First-principles data

- rhombohedral LaFeO3 (R-3c), -4.5% biaxial strain in the (0001) plane: PBE atomic volume 11.4 Å^3/atom [experimental value: unstrained LaFeO3 (Pnma): volume = 12.10 Å³/atom (50 K, diffraction)]